Computed values

1. Li6PBi [P-6m2, #187], ε_biax = -1.5% in the (0001) plane: PBE volume 18 Å³ per atom
2. WCo6 [I4/mmm]: PET-OMat-S (machine-learned potential) bulk modulus 208 GPa
3. Li5F3Cl2 [R-3m, #166], at a pressure of 3 GPa: r2SCAN volume 11 Å³ per atom
4. ZrTi3NbN5 [I4mm]: r2SCAN lattice constant a 3.086 Å, lattice constant c 21.81 Å, density 6.361 g/cm³, mean distance to the nearest neighbour 2.120 Å, shortest distance from Zr to its first shell of neighbours 2.182 Å, longest distance from Zr to its first shell of neighbours 2.242 Å
5. IrCu [P4/mmm]: PBE lowest optical phonon at the zone centre (negative if imaginary) 159.1 cm⁻¹
6. LuYIn4Ga2 [Pmm2, #25]: PBEsol formation energy -0.5 eV per atom
7. TeSe11 [C2, #5]: HSE06@PBE theoretical smallest direct gap 0.893 eV
8. PbZnS2 [I4/mcm, #140]: PBE (remark: without LO-TO splitting) highest zone-center phonon frequency 301 cm⁻¹
9. MgZnTe2 [P3m1, #156]: PBEsol volume 31 Å³ per atom
10. rutile GeO2, +3% (001) biaxial strain, out-of-plane dimension fixed: PBE (remark: doubtful) static dielectric constant 23 [lab value: unstrained GeO2 (P42/mnm): static permittivity 14.5 (single crystal, in the basal plane, infrared reflectance)]
11. B2 RuAl, ε_[001] = +1.2%, uniaxial: PBE lowest optical phonon at the zone centre (negative if imaginary) 305.1 cm⁻¹
12. MgI2, sheet, +0.8% uniaxial strain in its plane, at right angles to a shortest lattice vector: MACE-MPA-0 (machine-learned potential) energy relative to the unstrained cell 0.279 meV/atom, uniaxial stress, positive in tension 0.216 N/m
13. BiMnS3 [C2/m, #12]: LDA theoretical smallest direct gap 0.539 eV
14. cubic HfO2 [Fm-3m]: LDA (remark: doubtful: it includes the strain energy of another functional's geometry) energy relative to the Pca21 structure 39.21 meV/atom
15. IrPt3Si4 [Pm, #6], ε_biax = -2.4% in the (010) plane: r2SCAN lattice constant a 5.379 Å, lattice constant b 3.692 Å, lattice constant c 5.845 Å, density 12.73 g/cm³, mean distance to the nearest neighbour 2.397 Å, shortest distance from Ir to its first shell of neighbours 2.388 Å
16. B2 CuPd [Pm-3m], +1% biaxial strain in the (001) plane: PBEsol volume 13 Å³ per atom [lab value: unstrained CuPd (Pm-3m): volume 13.34 Å³/atom (diffraction)]
17. Y2ScAlO6 [P-6m2, #187], ε_biax = +1% in the (0001) plane: PBEsol lowest optical phonon at the zone centre (negative if imaginary) 102.8 cm⁻¹
18. V5MoN6 [P-6m2, #187]: PET-OMat-S (machine-learned potential) lowest optical phonon at the zone centre (negative if imaginary) 105.4 cm⁻¹
19. PtPd3Ni2Si3 [Amm2, #38], ε_[100] = +2%, uniaxial: MS2 theoretical band gap 0.0 eV
20. Ge3Si [R-3m], +1% biaxial strain in the (0001) plane: PBEsol lattice constant a 4.005 Å, lattice constant c 38.67 Å, density 4.562 g/cm³, mean distance to the nearest neighbour 2.429 Å, shortest distance from Ge to its first shell of neighbours 2.406 Å, longest distance from Ge to its first shell of neighbours 2.454 Å
21. RbLaHf2S6 [P4/mmm, #123]: PBE volume 24 Å³ per atom
22. SnPbGe3SiN8 [Pm, #6]: PBE mean distance from the Pb site to its 4 nearest neighbours 2.134 Å
23. K2PdBr4 [P4/mmm, #123]: PBE theoretical band gap 1.0 eV [lab value: optical gap 1.82 eV (single crystal, 8 K, optical absorption)]
24. Cd4Mg2SeS5 [P3m1, #156]: PBEsol elastic constant C13 40.88 GPa, elastic constant C33 92.76 GPa, elastic constant C44 14.98 GPa, Poisson's ratio (Hill average) 0.365, longitudinal speed of sound in a polycrystal 4.413 km/s, transverse speed of sound in a polycrystal 2.036 km/s